DFT results

At the HISS+SOC level, a (100) film of BaCaZn (about 14 Å thick (on the ordered crystal's own axes), with Mg for the outermost Ca) shows a calculated band gap of 0.00 eV.
At the HISS level, the SnCdS2 (11-20) surface (P6_3mc, hexagonal) (thickness t = 4.0 Å) shows a calculated band gap of 2.94 eV.
According to hybrid DFT (HSE06), the AuPt (001) surface (P4/nmm, tetragonal) (thickness t = 8.1 Å) has a calculated band gap of 0.00 eV. Experimentally, bulk Au0.5Pt0.5 (alloy) has a band gap of 0 eV (metallic, no gap).
According to hybrid DFT (HSE06), the (10-10) surface of Sc3NiAl3Si2 (P-62m) (17.0 Å film) has a calculated band gap of 0.00 eV.
According to DFT (PBEsol), the Al3La3Si (010) surface (Imm2, orthorhombic) (thickness t = 4.4 Å) has a calculated band gap of 0.00 eV.
At the hybrid DFT (HSE06) level, TiTa3Nb2Hf2C8 (P1, triclinic) shows a calculated band gap of 0.00 eV.
At the DFT (LDA) level, CoPTe (Pmn21) shows a calculated band gap of 0.00 eV.
According to DFT (PBEsol), a (010) film of Mg3Ga2Al (about 7 Å thick ({001} on the underlying tetragonal axes)) has a calculated band gap of 0.00 eV.
According to DFT (r2SCAN), Au3Sb2 (R-3m) has a calculated band gap of 0.00 eV.
According to WC, SnPb3S4 (R-3m, rhombohedral) (remark: doubtful: the gap is so narrow that the bands may be crossed or inverted) has a calculated band gap of 0.04 eV.
At the hybrid DFT (HSE06) level, the MoPt2-type Pt2W (010) surface (thickness t = 5.9 Å) shows a calculated band gap of 0.00 eV.
According to LDA (VWN), the (10-11) surface of V4W (R-3m) (10.6 Å film) has a calculated band gap of 0.00 eV.
At the DFT (r2SCAN) level, a film, in (0001) orientation, of Cr3N2 (slab thickness of about 7 Å) shows a calculated band gap of 0.00 eV.
According to HSE12s, Tl2PdHgCl6 (C2/m) has a calculated band gap of 3.22 eV.
According to hybrid DFT (HSE06), the CuY3O (100) surface (Cmcm, orthorhombic) (thickness t = 7.1 Å) has a calculated band gap of 0.00 eV.
At the DFT (r2SCAN) level, TlNaO2 (I4_1/amd, tetragonal) shows a calculated band gap of 1.05 eV.
According to hybrid DFT (HSE06), InAuLu (P-62m, hexagonal) has a calculated band gap of 0.00 eV.
According to HISS+SOC, the Nb2TaC3 (100) surface (P4/nmm, tetragonal) (thickness t = 7.9 Å) has a calculated band gap of 0.00 eV.
According to HISS, BiLuO4 (P2/c, monoclinic) has a calculated band gap of 2.83 eV.
According to GAM, Al2Sc2La (P4/mbm, tetragonal) has a calculated band gap of 0.00 eV.
At the HSE06@PBE level, the (010) surface of BaS2 (C2/c) (4.7 Å film) shows a calculated band gap of 3.07 eV. Experimentally, BaS2 (C2/c) has a band gap of 2.72 eV (nanostructure, diffuse reflectance).
At the hybrid DFT (HSE06) level, the (010) surface of SnZnO2 (Pm) (15.3 Å film) shows a calculated band gap of 1.81 eV.
At the AM05 level, the (10-10) surface of Ti3Ru2Sn3 (P-62m) (18.8 Å film) shows a calculated band gap of 0.00 eV.
According to hybrid DFT (HSE06), V2Te3 (R-3, rhombohedral) (remark: not the ground state; doubtful: the cell isn't fully relaxed) has a calculated band gap of 0.00 eV.
At the hybrid DFT (HSE06) level, the ZnPt2Ge2 (10-10) surface (P-3m1, trigonal) (thickness t = 11.2 Å) shows a calculated band gap of 0.00 eV.
At the DFT (r2SCAN) level, the SnCuAg2Se4 (100) surface (I-42m, tetragonal) (thickness t = 11.4 Å) shows a calculated band gap of 0.00 eV.
According to DFT (PBEsol), the AlGa2Pd4Ca (10-10) surface (R-3m, rhombohedral) (thickness t = 3.7 Å) has a calculated band gap of 0.00 eV.
At the HSE12s level, NiTi (P21/m) shows a calculated band gap of 0.00 eV. In the lab, NiTi (P21/m) shows a band gap of 0 eV (martensite, metallic, no gap).
According to hybrid DFT (HSE06), the Al4Mo (100) surface (I4/m, tetragonal) (thickness t = 16.4 Å) has a calculated band gap of 0.00 eV.
According to hybrid DFT (HSE06), InMgCa (P-62m, hexagonal) has a calculated band gap of 0.00 eV.
According to DFT (PBEsol), the Al3P2Sb (010) surface (Imm2, orthorhombic) (thickness t = 12.1 Å) has a calculated band gap of 0.24 eV.
At the hybrid DFT (HSE06) level, B1 YS shows a calculated band gap of 0.00 eV. Measurements on it find a band gap of 0 eV (a metal, no gap).